Computed values

CsCuZrS3 (Cmcm) (on the r2SCAN structure) was studied in DD-RSH-CAM with spin-orbit coupling, where its calculated E_g (direct) equals 1.99 eV. Experimentally, CsCuZrS3 (Cmcm) has a band gap of 1.42 eV (diffuse reflectance).
KAg2SbS3 (P-1) (on the r2SCAN structure) was studied in DD-r2SCANH with spin-orbit coupling, where its calculated E_g (direct) equals 2.98 eV.
Within revPBE+D3, Cr5Si3 (I4/mcm) is found to have a mean atomic volume of 11 Å³ per atom. Experimentally, it has a volume of 12.18 Å³/atom (diffraction).
Within r2SCAN0, Cs2AgBiBr6 (Fm-3m) (on the r2SCAN+rVV10 structure) is found to have a calculated E_g (direct) of 4.13 eV. When Cs2AgBiBr6 (Fm-3m) is measured, the smallest direct gap is 2.5 eV (film, optical absorption).
Within HSE06, La4Ni3O10 (Cmce) is found to have a mean atomic volume of 12 Å³ per atom. Measurements on it find a volume of 12.16 Å³/atom (diffraction).
rock salt NaF (Fm-3m) was studied in PET-OMat (a learned potential that was trained on PBE), at its own relaxed structure and not DFT's, where its ΔH_f equals -2.7 eV/atom. When it is measured, the formation enthalpy is -2.949 eV/atom (NaCl type, 298 K).
Within PBEsol, AlV4S8 (F-43m) is found to have a spin magnetic moment of V of 0.00 μ_B.
SmBiW2O9 (Pnma) was studied in r2SCANh (remark: 4f levels left out), where its calculated band gap equals 4.3 eV.
Within r2SCAN+D4, rhombohedral B4C is found to have a calculated band gap of 1.8 eV. Experiment gives B4C (R-3m) a band gap of 2.0 eV (icosahedral).
B2 ScPt (Pm-3m) was studied in r2SCAN+D3, where its a equals 3.266 Å. In experiments on it, a = 3.268 Å.
2H-SnS2 (P-3m1) was studied in PET-OMATPES (a learned potential that was trained on r2SCAN), at its own relaxed structure and not DFT's, where its ΔH_f equals -0.5 eV/atom. Experimentally, it has a formation enthalpy of -153.6 kJ/mol (hexagonal, 298.15 K).
IrSi3 (P63mc) was studied in SCAN, where its ΔH_f equals 0.1 eV/atom.
D024 ZrPd3 was studied in OFR2, where its mean atomic volume equals 16 Å³ per atom. Experimentally, ZrPd3 (P63/mmc) has a volume of 15.74 Å³/atom (diffraction).
zinc blende HgSe was studied in revTPSS (remark: without LO-TO splitting), where its maximum zone-center phonon frequency (no LO-TO splitting) equals 111 cm^-1. Experiment gives HgSe (F-43m) a highest zone-centre phonon of 132 cm⁻¹ (far-infrared reflectivity).
Within B3LYP, corundum-type Mg4Ta2O9 (P-3c1) is found to have a highest Γ-point phonon frequency including LO-TO splitting of 816 cm^-1.
Within PBE, BaTiSi3O9 (P-6c2) is found to have an a of 6.710 Å and a lattice constant c of 9.883 Å. As measured, it has a = 6.61, c = 9.73 Å.
Ti4Ni2O (Fd-3m) was studied in r2SCAN+D4, where its elastic modulus C33 equals 307 GPa, its elastic modulus C44 equals 103 GPa and its elastic modulus C66 equals 103 GPa.
Within HSE06+D3, Fe2B2O5 (P-1) (remark: D3 may have made this false) is found to have an a of 3.229 Å, a lattice constant b of 6.103 Å, a lattice constant c of 9.309 Å, a lattice angle α of 104.21 deg, a β angle of 90.48 deg and a unit-cell parameter γ of 91.84 deg. In the lab, it shows a = 3.231, b = 6.157, c = 9.355 Å (single crystal, single-crystal diffraction, on the paper's own axes).
Within r2SCANh, rock salt LiBr (Fm-3m) (on the r2SCAN structure) is found to have a calculated E_g (direct) of 6.49 eV. Measurements on it find a band gap of 7.6 eV.
Within HSE06, C14 ScOs2 is found to have a spin magnetic moment of Os of 0.00 μ_B.
Within HSEsol, NiO (Fm-3m) (remark: without LO-TO splitting) is found to have a maximum zone-center phonon frequency (no LO-TO splitting) of 404 cm^-1. As measured, it has a highest zone-centre phonon of 399 cm⁻¹ (at room temperature, by infrared reflectivity, on a single crystal).
zircon-type TbPO4 was studied in r2SCAN, where its static dielectric constant κ equals 8. Experimentally, it has a static permittivity of 8.5 (ceramic, microwave frequency).
rock-salt EuTe (Fm-3m) was studied in LDA, where its longitudinal sound speed equals 3.34 km/s, its transverse sound speed c_T equals 1.98 km/s and its Debye temperature T_D equals 198 K. In experiments on EuTe (Fm-3m), the Debye temperature is 140 K (calorimetric, specific heat).
Within BLYP, monoclinic NiWO4 (remark: the highest of several in any direction) is found to have an ω_LO(q → 0) of 802 cm^-1.
CsCl-type CsBr was studied in BEEF-vdW, where its mean atomic volume equals 44 Å³ per atom.
L12 FePt3 (Pm-3m) was studied in HSE06, where its a equals 3.892 Å. As measured, FePt3 (Pm-3m) has a = 3.88 Å (L1_2).
KYbSiS4 (P21) was studied in PBEsol, where its ΔH_f equals -1.3 eV/atom.
2H-MoSe2 was studied in OFR2, where its ΔH_f equals -0.7 eV/atom. Measurements on MoSe2 (P63/mmc) find a formation enthalpy of -0.8098 eV/atom (298 K, fluorine combustion calorimetry).
Within LDA, LiMgPO4 (Pnma) is found to have a static dielectric constant κ of 7. In the lab, it shows a static permittivity of 6.4 (ceramic, sintered at 950 C for 2 h).
Within DD-RSH-CAM with spin-orbit coupling, Zn2MoO4(SeO3) (P21) (on the r2SCAN structure) is found to have a calculated band gap of 6.9 eV.
Within PBE, Cr2O3 (R-3c) is found to have a calculated E_g (direct) of 1.64 eV. Measurements on Cr2O3 (corundum, R-3c) find a smallest direct gap of 3.2 eV (film, 300 K, UV-Vis-IR absorption).
rock-salt NbC (Fm-3m) was studied in LAK, where its G_iso equals 211 GPa, its Young's modulus of a randomly oriented polycrystal equals 513 GPa, its polycrystalline Poisson's ratio ν equals 0.216, its elastic modulus C11 equals 653 GPa, its elastic modulus C12 equals 125 GPa and its elastic modulus C13 equals 125 GPa. When it is measured, the shear modulus is 200 GPa (cubic, 293 K), the Young's modulus is 580 GPa, the Poisson's ratio is 0.21 (fcc), the C11 is 620 GPa (rock salt, single crystal) and the C12 is 200 GPa (rock salt, single crystal).